Simulation summary

| Compound | Space group | Case | measured | Theory | Result |
|---|---|---|---|---|---|
| Na4Ag4SeSTe2 | I4mm | +3.6% (001) biaxial strain | - | DFT (PBEsol) | volume 23 Å³/atom |
| LiGaVS4 | Imma | +1% (100) biaxial strain | - | SevenNet-l3i5 (machine-learned potential) | strain energy per atom 1.220 meV/atom; mean in-plane normal stress in the tension-positive convention 1.040 GPa |
| platinum | - | - | bulk modulus 282.7 GPa (298 K) | WC | bulk modulus 277 GPa |
| rutile-type iridium dioxide | - | - | volume 10.68 Å³/atom (diffraction) | SevenNet-l3i5 (machine-learned potential) | volume 11 Å³/atom |